Calculated properties

PBE predicts that tetragonal Fe2Sr3O5Cl2 [I4/mmm, No. 139] has a ΔEf of -2.19 eV atom⁻¹. r2SCAN predicts that rhombohedral K3B12H12Cl [R-3m, No. 166] has a ΔEf of -0.53 eV atom⁻¹. r2SCAN predicts that orthorhombic LuCu2RhS4 (lutetium copper rhodium sulfide) [Pmc21, No. 26] has a ΔEf of -0.94 eV atom⁻¹. r2SCAN predicts that monoclinic AgPb3O6 (silver lead oxide) [C2/m, No. 12] has a ΔEf of -0.74 eV atom⁻¹. PBEsol gives Er2TiRe2Si3 [Cmcm] a ΔEf of -0.57 eV atom⁻¹. r2SCAN gives tetragonal SrAg2Ge2 (strontium silver germanide) [I4/mmm, No. 139] a ΔEf of -0.36 eV atom⁻¹. PBE gives tetragonal Y-Au-Al compound YAuAl3 [I4mm, No. 107] a ΔEf of -0.60 eV atom⁻¹. r2SCAN predicts that tetragonal Sc-Au-Tl compound Sc2Au2Tl [P4/mbm, No. 127] has a ΔEf of -0.71 eV atom⁻¹. HSE06 gives tetragonal CaTiN2 (calcium titanium nitride) [P4/nmm, No. 129] a ΔEf of -1.50 eV atom⁻¹. PBE predicts that NbNi2B2 [C2/m] has a ΔEf of -0.43 eV atom⁻¹. r2SCAN predicts that tetragonal Mg-Cd-Bi compound Mg3Cd3Bi4 [P-4m2, No. 115] has a ΔEf of -0.14 eV atom⁻¹. HSE06 predicts that monoclinic SrAu2ThO4 (strontium gold thorium oxide) [P2/m, No. 10] has a ΔEf of -2.20 eV atom⁻¹. HSE06 predicts that cubic lithium antimonide has a ΔEf of -0.73 eV atom⁻¹. PBE gives orthorhombic MgNiSb (magnesium nickel antimonide) [Pnma, No. 62] a ΔEf of -0.31 eV atom⁻¹. r2SCAN predicts that tetragonal Rh2YGeSi [P4/nmm, No. 129] has a ΔEf of -1.07 eV atom⁻¹. HSE06+D3 gives trigonal Mg3Fe2O8H4 [P-3m1, No. 164] a ΔEf of -1.93 eV atom⁻¹. r2SCAN+D4 predicts that (C2H8N)2(Br2)Br2 [Pbam] has a ΔEf of -0.30 eV atom⁻¹. PBE predicts that triclinic Tl4Cu3F12 (thallium copper fluoride) [P-1, No. 2] has a ΔEf of -1.64 eV atom⁻¹. r2SCAN+U predicts that MnF2 [P-1] has a ΔEf of -2.88 eV atom⁻¹. Measurements on MnF2 (P42/mnm) find a formation enthalpy of -855.1 kJ/mol (powder, 298.15 K, solid-state emf). PBE gives MoMn2B4 [Immm] a ΔEf of -0.46 eV atom⁻¹. r2SCAN predicts that hexagonal La-Mg compound LaMg2 [P6/mmm, No. 191] has a ΔEf of -0.12 eV atom⁻¹. r2SCAN+rVV10 predicts that rhombohedral LiSnBr3 (lithium tin bromide) [R-3c, No. 167] has a ΔEf of -1.12 eV atom⁻¹. r2SCAN predicts that tetragonal lanthanum aluminum germanide [I41md, No. 109] has a ΔEf of -0.80 eV atom⁻¹. r2SCAN+D4 gives monoclinic Bi4La2O6Te3 [C2/m, No. 12] a ΔEf of -1.78 eV atom⁻¹.